{"compound": "SnCd3SeTe3", "space_group": "#160", "method": "PET-OMAD-S (machine-learned potential)", "enthalpy of formation [eV/atom]": -0.29}
{"compound": "Hg2SrGe2", "space_group": "#139", "method": "PET-OMAD-S (machine-learned potential)", "enthalpy of formation [eV/atom]": -0.29}
{"compound": "GaAlSSe2", "space_group": "Cc", "method": "MS2", "remark": "doubtful: it includes the strain energy of another functional's geometry", "enthalpy of formation [eV/atom]": -0.83}
{"compound": "Mo3NbS8", "space_group": "#160", "method": "HSE06+D3(BJ)", "enthalpy of formation [eV/atom]": -1.12}
{"compound": "MgHgSe2", "space_group": "P21/m", "method": "PET-MAD-S 1.6 (machine-learned potential)", "enthalpy of formation [eV/atom]": -0.81}
{"compound": "YWO4", "space_group": "C2/c", "method": "HSE", "remark": "doubtful: a missing or small moment may come from starting with too little spin, or none", "enthalpy of formation [eV/atom]": -2.71}
{"compound": "CaSrN2H", "space_group": "#2", "method": "HSE", "enthalpy of formation [eV/atom]": -0.49}
{"compound": "lithium tetraselenophosphate (Li3PSe4)", "space_group": "#121", "method": "HSE", "enthalpy of formation [eV/atom]": -0.87}
{"compound": "ordered Hf0.5Zr0.5Sb0.5P0.5", "space_group": "#160", "method": "r²SCAN", "enthalpy of formation [eV/atom]": -1.16}
{"compound": "Au2Ti3Ta", "space_group": "#38", "method": "r2SCAN+D3(BJ)-ATM+SOC", "enthalpy of formation [eV/atom]": -0.29}
{"compound": "AsGaO2S", "space_group": "#99", "method": "r2SCAN+D3(BJ)", "enthalpy of formation [eV/atom]": -1.07}
{"compound": "NiSc", "space_group": "#221", "method": "DFT-LDA", "enthalpy of formation [eV/atom]": -0.53, "lab value": "formation enthalpy = -89.4 kJ/mol (powder, direct synthesis calorimetry)"}
{"compound": "Bi2Ba5OS", "space_group": "#123", "method": "MACE-MPA-0 (machine-learned potential)", "enthalpy of formation [eV/atom]": -1.52}
{"compound": "NbW3Si2C6", "space_group": "#156", "method": "GGA-PBEsol", "enthalpy of formation [eV/atom]": 0.32}
{"compound": "BaAg4Sb2", "space_group": "R-3m", "method": "GGA-PBEsol", "enthalpy of formation [eV/atom]": -0.34}
{"compound": "ordered La3As1.5P0.5", "space_group": "#8", "method": "HSE", "enthalpy of formation [eV/atom]": -1.42}
{"compound": "CuIrRuTa", "space_group": "#47", "method": "SOGGA", "enthalpy of formation [eV/atom]": -0.27}
{"compound": "V5Au", "space_group": "Cmmm", "method": "SevenNet-0 (machine-learned potential)", "enthalpy of formation [eV/atom]": -0.02}
{"compound": "cesium tetrafluoroaluminate (CsAlF4)", "space_group": "#123", "method": "BEEF-vdW", "enthalpy of formation [eV/atom]": -3.47}
{"compound": "Cd4Zn2SeTe5", "space_group": "#156", "method": "GGA-PBEsol", "enthalpy of formation [eV/atom]": -0.40}
{"compound": "HfAg2Cs2S4", "space_group": "#21", "method": "GGA-PBEsol", "enthalpy of formation [eV/atom]": -1.09}
{"compound": "TaWGe", "space_group": "P4/nmm", "method": "r²SCAN", "enthalpy of formation [eV/atom]": -0.04}
{"compound": "Ta2CoIr3", "space_group": "R-3m", "method": "SevenNet-0 (machine-learned potential)", "enthalpy of formation [eV/atom]": -0.42}
{"compound": "ordered Si0.5Ge0.5N", "space_group": "#31", "method": "r2SCAN+D3(BJ)", "enthalpy of formation [eV/atom]": -0.56}
{"compound": "KNaCdSiS2Se2", "space_group": "P1", "method": "PET-MAD-S 1.6 (machine-learned potential)", "enthalpy of formation [eV/atom]": -1.02}
{"compound": "Ga5ScN6", "space_group": "#8", "method": "RPA@r2SCAN", "enthalpy of formation [eV/atom]": -0.76}
{"compound": "GaBiO2S", "space_group": "#99", "method": "DFT-LDA", "remark": "doubtful: it includes the strain energy of another functional's geometry", "enthalpy of formation [eV/atom]": -1.51}
{"compound": "Mg4ZnTe5", "space_group": "I-4m2", "method": "PET-OMat-S (machine-learned potential)", "enthalpy of formation [eV/atom]": -0.79}
{"compound": "CdSnAg2Cl6", "space_group": "#146", "method": "GGA-PBEsol", "enthalpy of formation [eV/atom]": -0.81}
{"compound": "VTiCN", "space_group": "#99", "method": "SOGGA", "enthalpy of formation [eV/atom]": -1.15}
{"compound": "HfCu2Se3", "space_group": "#11", "method": "GGA-PBEsol", "enthalpy of formation [eV/atom]": -0.70}
{"compound": "Cu2Pd3W", "space_group": "#123", "method": "rVV10", "enthalpy of formation [eV/atom]": -0.06}